r²SCAN predicts that chromium tetraboride (CrB4) (Pnnm) has a volume of 7.3 Å^3/atom. In the lab, CrB4 (Immm) shows a volume of 7.48 Å³/atom (293 K, diffraction).
GGA-PBEsol gives YLu (P-6m2) (SL with (m, n) = (1, 1)) a volume of 29.5 Å^3/atom.
GGA-PBEsol predicts that Cu5Au5Sn2 (P2) (1 + 1 superlattice) has a volume of 15.5 Å^3/atom.
GGA-PBEsol predicts that WMoRuRh (P4/mmm) (SL with (m, n) = (4, 4)) has a volume of 14.4 Å^3/atom.
BEEF-vdW gives LuTaS4 (P2/m) a volume of 24.4 Å^3/atom.
PET-OMAD-S (machine-learned potential) predicts that SrAuSn2 (Cmcm) has a volume of 26.8 Å^3/atom.
GGA-PBEsol gives Y2Ir2AlGa2 (Cm) a volume of 18.5 Å^3/atom.
HSE predicts that ordered LiTa0.5Nb0.5O2 (P-3m1) (SL with (m, n) = (2, 2)) has a volume of 9.4 Å^3/atom.
GGA-PBEsol gives BaPdAgSb2 (P4/nmm) a volume of 24.7 Å^3/atom.
GGA-PBEsol gives Ni3Sn (Pmmn) a volume of 12.4 Å^3/atom. Measurements on Ni3Sn (Fm-3m) find a volume of 13.37 Å³/atom (diffraction).
HSE predicts that Cs2Al2BiAsH2 (P3m1) (SL with (m, n) = (1, 1)) has a volume of 27.5 Å^3/atom.
PET-OMAD-S (machine-learned potential) predicts that ordered Zn0.5Hg0.5AsP (P222_1) (SL with (m, n) = (2, 2)) has a volume of 21.4 Å^3/atom.